DFT results

Within HSE06, tetragonal Al<sub>2</sub>Cu<sub>3</sub>Ta in P4/mmm, No. 123 is found to have a density of states N(E) averaged over approximately E<sub>F</sub> ± 0.2 eV of 0.212 states/eV per atom.
RhAgCu4 in P4/mmm was studied in r²SCAN, where its ρλ along the c-axis equals 13.90 10⁻¹⁶ Ω m².
Within PBEsol, rhombohedral KSbTe<sub>2</sub> in R3m, No. 160 is found to have a CBM effective mass of 0.14 mₑ.
tetragonal Mn<sub>2</sub>Ta in I4/mmm, No. 139 was studied in HSE06 (remark: without LO-TO splitting), where its highest-frequency Γ mode without LO–TO splitting equals 359 cm-1.
orthorhombic N<sub>3</sub>Sc<sub>2</sub>Y in Pmmn, No. 59 was studied in B1WC (remark: doubtful), where its calculated E<sub>gap</sub> equals 0.84 eV.
monoclinic N<sub>3</sub>Ta<sub>2</sub>Ti in Cm, No. 8 was studied in r²SCAN, where its density of states N(E) averaged over approximately E<sub>F</sub> ± 0.2 eV equals 0.544 states/eV per atom, its Drude plasma energy ħω_p averaged over directions equals 3.518 eV and its mean ρ<sub>0</sub> × λ over crystal directions equals 12.86 10⁻¹⁶ Ω m².
Within PET-MAD-S 1.6 (machine-learned potential), tetragonal Cs<sub>2</sub>LiNaSe<sub>2</sub> in P-4m2, No. 115 is found to have a volume per atom of 31.3 A^3/atom.
Within PET-MAD-S 1.6 (machine-learned potential), Zn3Al in Cmmm (remark: without LO-TO splitting) is found to have a highest-frequency Γ mode without LO–TO splitting of 270 cm-1.
Measurements on unstrained Sb2V (I4/mcm) find a volume of 20.18 Å³/atom (293 K, diffraction). tetragonal Sb<sub>2</sub>V in I4/mcm, No. 140 (ε<sub>biax</sub> = -2% in the (110) plane) was studied in LDA, where its volume per atom equals 18.6 A^3/atom.
BeCdSi2P4 in I-4 was studied in PBEsol, where its elastic modulus C<sub>13</sub> equals 66.11 GPa, its elastic modulus C<sub>33</sub> equals 139.5 GPa, its elastic modulus C<sub>44</sub> equals 66.29 GPa, its polycrystalline Poisson's ratio ν (Hill average) equals 0.256, its longitudinal acoustic velocity (polycrystalline average) equals 6.876 km/s and its transverse sound velocity v<sub>t</sub> of the polycrystalline aggregate equals 3.938 km/s.
orthorhombic C<sub>2</sub>SiTa in Pmn2<sub>1</sub>, No. 31 was studied in LDA, where its calculated E<sub>gap</sub> equals 0.00 eV.
cubic GeTi<sub>3</sub> in Pm-3m, No. 221 was studied in vdW-DF-C09, where its density of states N(E) averaged over approximately E<sub>F</sub> ± 0.2 eV equals 1.290 states/eV per atom and its average electron speed at the Fermi level equals 2.379 10⁵ m/s.
Within r²SCAN, trigonal Hf<sub>3</sub>MnP<sub>4</sub> in P3m1, No. 156 (remark: without LO-TO splitting) is found to have a highest-frequency Γ mode without LO–TO splitting of 427 cm-1.
monoclinic BiSbTe<sub>3</sub> in P2/m, No. 10 was studied in PET-OMAD-S+D3(BJ) (machine-learned potential), where its volume per atom equals 30.6 A^3/atom.
tetragonal CuGa<sub>2</sub>Zr in P4/mmm, No. 123 (at a pressure of 1.5 GPa) was studied in HISS, where its lowest ω<sub>opt</sub>(Γ) (< 0 if imaginary) equals 96.78 cm-1.
MgZn3Zr4Rh4 in I4mm (-0.8% uniaxial strain along [001]) was studied in PBEsol (remark: without LO-TO splitting), where its highest-frequency Γ mode without LO–TO splitting equals 322 cm-1.